DFT results

In the lab, unstrained C (diamond, Fd-3m) shows a smallest direct gap of 7.3 eV (Γ25'v to Γ15c). GLLB-SC gives cubic diamond (carbon) (+2% biaxial strain in the (001) plane) a calculated minimum direct band gap of 6.279 eV.
HSE06 predicts that B₂AsBi [P4̄m2] has a calculated minimum direct band gap of 1.322 eV.
optB88-vdW predicts that Mg₂CaSb₂ [P3̄m1] (-0.5% biaxial strain in the (0001) plane) has a calculated minimum direct band gap of 1.585 eV.
In experiments on unstrained CdS (sphalerite, F-43m), the band gap is 2.42 eV (298 K). LDA gives zinc-blende CdS [F-43m] (+4.5% biaxial strain in the (001) plane, other dimensions held) a calculated minimum direct band gap of 0.588 eV.
rSCAN predicts that antifluorite rubidium sulphide [Fm3̄m] (+2.25% uniaxial strain along [001], other dimensions held) has a calculated minimum direct band gap of 2.519 eV.
GW (G0W0@PBEsol) predicts that Al2AsSb [P-4m2] (at 2 GPa) has a calculated minimum direct band gap of 1.254 eV.
PBEsol gives ZnCO3 [R-3c] (on the lattice of CdCO3) a calculated minimum direct band gap of 3.280 eV.
Experimentally, unstrained ZnO (P63mc) has a band gap of 3.34 eV. GW (G0W0@PBE) predicts that zinc(II) oxide (ZnO) (+0.75% uniaxial strain along [0001]) has a calculated minimum direct band gap of 1.829 eV.
HSE06@PBE gives GeSi3 [P3m1] (-3% biaxial strain in the (0001) plane) a calculated minimum direct band gap of 1.735 eV.
r2SCAN predicts that O3-ScNaO₂ has a calculated minimum direct band gap of 5.218 eV.
optB88-vdW gives PTO (PbTiO₃) [P4mm] (+2% biaxial strain in the (001) plane) a calculated minimum direct band gap of 1.948 eV.
Experiment gives unstrained AlH3 (R-3c) an optical gap of 3.72 eV (powder, UV-vis diffuse reflectance absorption edge). LDA gives alane (AlH₃) [R3̄c] (+1% biaxial strain in the (10-10) plane) a calculated minimum direct band gap of 2.333 eV.
HSE06@PBE predicts that antifluorite lithium selenide [Fm3̄m] (+1.5% biaxial strain in the (001) plane, other dimensions held) has a calculated minimum direct band gap of 4.246 eV.
GW (G0W0@PBE) predicts that RhNaRb₂F₆ [Fm3̄m] has a calculated minimum direct band gap of 5.660 eV.
PBE0 gives ZnKSb [P6̄m2] a calculated minimum direct band gap of 2.148 eV.
As measured, unstrained CaO (NaCl type, Fm-3m) has a smallest direct gap of 6.88 eV (single crystal, 2 K, direct gap at X point). r2SCAN predicts that quicklime (CaO) (+1.2% biaxial strain in the (001) plane) has a calculated minimum direct band gap of 4.559 eV.
As measured, unstrained SiO2 (P42/mnm) has an optical gap of 8.75 eV (single crystal, 290 K, optical absorption threshold). r2SCAN predicts that beta-cristobalite silicon dioxide [I4̄2d] (+1.5% biaxial strain in the (001) plane) has a calculated minimum direct band gap of 6.433 eV.
HSE06@PBE predicts that lithium calcium germanate (Li₂CaGeO₄) [I4̄2m] has a calculated minimum direct band gap of 6.192 eV.
PBE0@PBE gives ZnBa₂N₂ [I4/mmm] a calculated minimum direct band gap of 1.955 eV.
Measurements on BN (hexagonal (layered), P63/mmc) find a smallest direct gap of 6.42 eV (film, 300 K, photocurrent excitation spectroscopy). HSE06 gives boron nitride (BN) [Fmm2] (-0.5% biaxial strain in the (010) plane) a calculated minimum direct band gap of 5.950 eV.
In experiments on unstrained BAs (F-43m), the smallest direct gap is 4.12 eV (298 K, ellipsometry). PBE0@PBE gives cubic boron arsenide (+2.4% biaxial strain in the (001) plane, other dimensions held) a calculated minimum direct band gap of 4.410 eV.
In experiments on unstrained RbBr (rock salt, Fm-3m), the band gap is 7.2 eV (mostly low-temperature values). PBE gives rubidium bromide (RbBr) [Fm3̄m] (on the lattice of RbI) a calculated minimum direct band gap of 3.767 eV.
r2SCAN predicts that half-Heusler ScAuSn [F-43m] (at 0.5 GPa) has a calculated minimum direct band gap of 1.504 eV.
Experiment gives PbF2 (cubic, Fm-3m) at ambient pressure a band gap of 5.0 eV. PBE0@PBE predicts that fluorite-type lead(II) fluoride (at 15 GPa) has a calculated minimum direct band gap of 6.388 eV.